Calculated properties

## gas-phase dissociative electron attachment e⁻ + Rh(allyl)2 → Rh(allyl) + allyl⁻
PBE0-D3(BJ)//ωB97X-D3(BJ) results
remark: not checked against measurements
Eth (thermochemical, 0 K): 2.14 eV

## amorphous SiO2 with 4.1 OH per nm², reaction O-H* + MoCl5 → O-MoCl4* + HCl at a full inhibitor layer of dichlorodimethylsilane (bound by SiMe2Cl2 + H* → SiC2H6Cl* + HCl; 2.8 per nm²), less one molecule per cell,, 1.45 nm² cell
r2SCAN+rVV10 results
remark: not checked against measurements; one patch of a glass that a learned potential made; the slab has a lower form
apparent activation energy relative to the separated reactants: 0.25 eV
activation barrier from the adsorbed state: 0.92 eV
increase in TS energy caused by the inhibitor, relative to the uninhibited surface, each at its best site: 0.66 eV
ΔEr for forming the adsorbed products from the non-interacting reactants: -0.37 eV
E(separated products) − E(separated reactants): -0.07 eV

## low-density amorphous structure of InGaZnO4 at 4.75 grams per cubic centimetre, O atom (bonded to 1 In and 2 Zn; 2.59 Å from the defect) at interstitial H (charge +1; as a hydroxyl; nearest metals Zn at 2.4 Å, In at 2.5 Å, Zn at 2.6 Å, Ga at 3.3 Å and Ga at 3.7 Å)
DFT-r2SCAN results
remark: not checked against measurements; a learned potential made the glass; without the cell's charged background, about 0.2 eV higher per unit of positive charge; with the core hole its sign may differ
initial-state O 1s binding energy relative to the average for oxygen in the defect-free film: -0.44 eV
initial-state O 1s core-level binding energy shift relative to the same atom in the defect-free structure: 0.18 eV

## H_fcc/Ru(0001) at θ_H = 1, C atom (bonded to 3 H and C) of intact adsorbed BuNH2, surface concentration Γ = 0.99 nm⁻²
r2SCAN+rVV10 results
r(C-H): 1.09 angstrom
interatomic distance between bonded C atoms: 1.52 angstrom
height z (z = 0 at the top heavy atom of the adsorbate-free surface): 4.2 angstrom

## iron (space group Im-3m), (001)[100] shear loading, all other σij = 0
DFT-PBEsol results
strain perpendicular to the slip plane at a shear strain of 18.4%: 1.6 %
strain perpendicular to the slip plane at a shear strain of 18.8%: 1.5 %
strain perpendicular to the slip plane at a shear strain of 19.2%: 0.6 %

## gaseous AlMe2(OSiMe3), name: dimethyl(trimethylsiloxo)aluminium
binary-encounter-Bethe (BEB) theory on Hartree-Fock orbitals with an ωB97M-V threshold results
remark: not checked against measurements
peak total electron-impact ionisation cross-section: 21.7 Å²
electron ionization (EI) cross-section peak energy: 73 eV

## zinc-blende ZnSe (space group F-43m), Be at the Zn position, electrically neutral
HSE06 (partly with r2SCAN force constants) + T-matrix results
remark: not checked against measurements; a lower structure may have been missed; this charge state may not be the stable one
frequency of resonant phonon scattering: 3.1 THz

## an antiparallel bilayer of SnS2 sliding from AbC AcB to AbC BaC stacking, at -2% biaxial strain, sites lettered from the bottom, anions in capitals
optB86b-vdW results
remark: the same calculation in r2SCAN+rVV10 missed its lab check; sensitive to the choice of valence shells
domain wall (DW) width (shear type, Frenkel-Kontorova estimate): 3.82 nm

## gaseous SnH3⁺, singlet, cation of: tin trihydride
ωB97X-D3(BJ) results
zero-point energy: 0.518 eV

## zinc-blende InAs (space group F-43m), Be on In's site
r2SCAN+rVV10 results
shortest Be–As bond length, q = -1: 2.33 angstrom
off-centre displacement of the Be atom at charge -1: 0.07 angstrom

## Ni2Al3 (space group P-3m1), C_i diffusion, slowest direction, parallel to [001]
r2SCAN+rVV10 + harmonic transition-state theory on rescaled r2SCAN geometries and vibrations results
remark: not checked against measurements
log10 of the diffusion coefficient in m²/s at 100 °C: -18.4
log10 of the diffusion coefficient in m²/s at 400 °C: -12.9
log10 of the diffusion coefficient in m²/s at 800 °C: -10.3
diffusion Ea (local Arrhenius slope, 400 °C): 0.92 eV
log10 of the diffusion pre-exponential factor D0 (m²/s) at 400 °C: -6.0

## IrAl (space group Pm-3m), randomly placed interstitial H atoms, defect-to-lattice-site ratio 2.8:100, frozen ions, orientationally averaged
PBEsol + Kubo-Greenwood results
remark: not checked against measurements; over 15% unsure, as the sampled cells differ; the extrapolation to zero broadening is over 20% unsure; spin-orbit coupling, which is left out, would probably raise it
residual resistivity ρ0: 20.9 μΩ-cm
residual resistivity per unit defect concentration: 7.4 μΩ cm per % of sites

## bare (100)-oriented copper surface, ordered monolayer of the amine C18H39N (R-NH2 → RNH2*, R = octadecyl), grafting density 5.26 molecules/nm², 2 per simulation cell
rev-vdW-DF2 results
remark: not checked against measurements; not every molecule is bonded to the surface
SAM formation energy per molecule vs the unfunctionalized surface and gas-phase precursor (negative if exothermic): -2.11 eV
reaction energy per unit area relative to the uncoated surface and gas-phase molecules (negative = favorable): -11.1 eV/nm²

## β-silicon carbide, Mo at the Si position, energetically preferred configuration in each charge state
DFT-HSE06 results
remark: not checked against measurements
lowest eigenvalue of the elastic dipole tensor in charge state +1, with the Fermi level at the VBM (positive for lattice expansion): 7.4 eV
second-largest principal value of the elastic dipole tensor Pij at q = +1 with the Fermi level at the valence band edge (positive sign for expansion): 7.4 eV
maximum eigenvalue of the elastic dipole tensor Pij for q = +1 and EF = E_VBM (positive = expansive): 10.6 eV

## a (101) superlattice of rutile TiO2 and GeO2, 2 and 1 cation planes in turn, stress-free, space group P21/c
DFT-PBEsol results
remark: not checked against measurements
calculated band-gap energy: 2.0 eV

## gas-phase reaction Ge2H6 + HF → GeH3F + GeH4
transition-state theory on r2SCAN-D4//PBE0-D3(BJ) results
remark: not checked against measurements; the barrier from the reactants' complex may be much higher
decadic logarithm of the rate per molecule (s⁻¹) at T = 200 °C with 100 Pa of the co-reactant: -13.6
decadic logarithm of the rate per molecule (s⁻¹) at T = 300 °C with 100 Pa of the co-reactant: -10.5
decadic logarithm of the rate per molecule (s⁻¹) at T = 400 °C with 100 Pa of the co-reactant: -8.3

## Al segregant at the coincidence interface between Rh(111) and β-Si3N4(0001), substitutional on Rh (0.9 Å from the interface plane, one solute per 1.56 nm²), 25:3 commensurate cells, misorientation 30°, Si3N4 strains 2% and 2%
DFT-r2SCAN results
remark: not checked against measurements; an idealized interface, with no sites tried inside the Si3N4
segregation energy ΔE_seg from a bulk Rh substitutional site (negative if bound): -0.36 eV

## Al-doped HfO2/SiO2/Si(001), mean line of the regular O atoms inside the amorphous SiO2 on the channel's lower face in a stack
PBEsol ΔSCF on HSE06 geometries results
remark: one small model of the interface; includes this model's interface dipole
shift in oxygen 1s binding energy from the average for atoms inside the amorphous SiO2 layer atop the channel: 0.11 eV

## gaseous Cu(CH3)
ωB97X-D3(BJ) results
electric dipole moment: 2.47 D

## the reaction Co(tmeda)Cl* + Al(CH3)3Cl* → Co(tmeda)(CH3)Cl* + Al(CH3)2Cl* on Al/Co-terminated CoAl(110), tmeda: tetramethylethylenediamine
harmonic transition-state theory on r2SCAN+rVV10//rev-vdW-DF2 results
remark: the same calculation in rev-vdW-DF2 missed its lab check on barriers; the energy of spin polarization is rev-vdW-DF2's; may be too high, as its change with spin is borrowed; only an estimate, as no saddle converged; the slab's lower magnetic state isn't used
log₁₀(k_−1/s⁻¹), reverse step, per site with θ = 1 for each reacting adsorbate, T = 300 °C: 3.7

## oxygen vacancy with 2 incorporated hydrogen atoms near the interface of amorphous Al2O3 on amorphous InGaZnO4, d_int = 0.2 Å (in a-InGaZnO4, from interface #1)
DFT-HSE06 results
remark: one site in one model; the passivant doesn't stay bonded at the defect; its depth differs with its charge
M_tot (spin) for charge state +4: 0.00 μ_B

## gas-phase dissociation Si(SiMe3)F2 → SiF2 + SiMe3
CCSD(T)//ωB97X-D3(BJ) results
remark: not checked against measurements
dissociation energy at 0 K: 1.35 eV

## gas-phase dissociative ionization e⁻ + Ta(OMe)4 → Ta(OMe)3⁺ + OCH3 + 2 e⁻
ωB97M-V//ωB97X-D3(BJ) results
remark: not checked against measurements
Eth (thermochemical, 0 K): 9.52 eV

## Rh2Si (space group Pnma), b is the shortest and c the longest lattice vector
DFT-r2SCAN results
a-axis lattice constant: 5.460 angstrom
b lattice parameter: 3.923 angstrom
c: 7.362 angstrom
measured: a = 5.41, b = 3.93, c = 7.38 Å (X-ray diffraction, on the paper's own axes)

## near-interface oxygen vacancy in a-SiO2/a-InGaZnO4, 5.9 Å into the amorphous SiO2 from interface 2, total charge 0, reaction: Si-Si + HF → Si-F + H-Si
HISS results
remark: one path at one site in one model; the reactants have a lower arrangement; not checked against measurements
initial-state energy relative to the isolated neutral site and gas-phase HF: -0.12 eV

## bromine-terminated silicon (100) in the 2×1 reconstruction (one Br at each end of every dimer), one impact of a neutral 25 eV Ar atom, incident along the normal, aimed at a point 0.1 Å from the highest Si atom, on a line that passes 0.77 Å from Br 2.1 Å above the top and 0.10 Å from Si at the top, slab at 0 K, depths below the host's highest atom, negative above it
r2SCAN molecular dynamics results
remark: one trajectory, not a mean
r(projectile–nearest atom) at t = 1.2 fs: 3.85 angstrom
r(projectile–nearest atom) at t = 7.1 fs: 3.22 angstrom
r(projectile–nearest atom) at t = 13 fs: 2.60 angstrom
r(projectile–nearest atom) at t = 19.2 fs: 2.01 angstrom
r(projectile–nearest atom) at t = 26.9 fs: 1.66 angstrom
r(projectile–nearest atom) at t = 28.7 fs: 1.69 angstrom

## bare TiN(100), reaction [C4H9S]* + WCl5 → Cl* + [C4H9S]WCl4 at a full inhibitor layer of butanethiol (bound by BuSH → C4H9S* + ½ H2; 5.6 per nm²), 1.78 nm² cell, gas at 10 Pa
transition-state theory on r2SCAN+rVV10 results
remark: not checked against measurements; from a constrained structure, not a true saddle; in the adsorbed product the ligand only bridges to the surface; other bonds change too; the reference layer relaxed to a lower form; the top may be a constrained point on the way into the layer; with estimated vibrations
log kb (base 10, backward reaction, s⁻¹) at 400 °C: -0.4

## reaction Mo(PhEt)2* + O* → Mo(PhEt)* + cyclo[C(CH2CH3)(O)CHCHCHCHCH]* on Mo(110), PhEt: ethylbenzene
harmonic transition-state theory on optB88-vdW//rev-vdW-DF2 results
remark: the same calculation in rev-vdW-DF2 missed its lab check on barriers; the path may rise further; only an estimate, as no saddle converged
log10(kf/s⁻¹) at 200 °C, per site at unit coverages: -3.8
log10(kf/s⁻¹) at 300 °C, per site at unit coverages: -1.0
log10(kf/s⁻¹) at 400 °C, per site at unit coverages: 0.9
log₁₀(k_−1/s⁻¹), reverse step, per site with θ = 1 for each reacting adsorbate, T = 300 °C: -12.7

## amorphous 4:1:1 indium-gallium-zinc oxide, metal with a share of the trapped electrons at an O vacancy holding one H (charge -1; with two electrons trapped on metals)
HSE06 on r2SCAN geometries results
remark: such values missed their lab check; a learned potential made the glass; some sites may ionize in a larger cell; some sites aren't minima in HSE06; some sites include a lasting rearrangement of the glass; most sites are probably less stable than at charge +1
⁷¹Ga QCC magnitude (C_Q), avg. of 4 sites where the metal is Ga: 16.9 MHz
smallest absolute ⁷¹Ga NQCC (C_Q) across 4 sites where that atom is Ga: 9.0 MHz
⁷¹Ga QCC magnitude (C_Q), max. of 4 sites where the metal is Ga: 28.2 MHz
1σ site-to-site scatter of the unsigned ⁷¹Ga quadrupole coupling C_Q (e²qQ/h) for 4 sites where the atom in question is Ga: 9.1 MHz

## zinc-blende boron nitride, N monovacancy, q = 0, S = 1/2, near-D2d symmetry
DFT-HSE06 results
integrated spin density summed over all B sites: 0.85 electrons
integrated spin density summed over all N sites: 0.15 electrons

## the gas-phase dissociative ionization e⁻ + EtCOOH → C2H5 + HOCO⁺ + 2 e⁻, parent molecule: propionic acid
B2GP-PLYP-D3(BJ)//ωB97X-D3(BJ) results
remark: this method's mean absolute error is over its lab check's limit
Eth (thermochemical, 0 K): 11.90 eV

## NiAl (110) surface, bare before adsorption, with 17.3 × 10¹⁴ O atoms/cm² adsorbed, reaction H2O(g) → O(surface) + H2(g), surface area of 0.92 nm² per cell
r2SCAN+rVV10 results
remark: this method missed its lab check; a rebuilt layer, which a real surface needn't reach; r2SCAN+rVV10's magnetism here may be an artefact
mean differential reaction energy over the range from zero to this coverage: -1.69 eV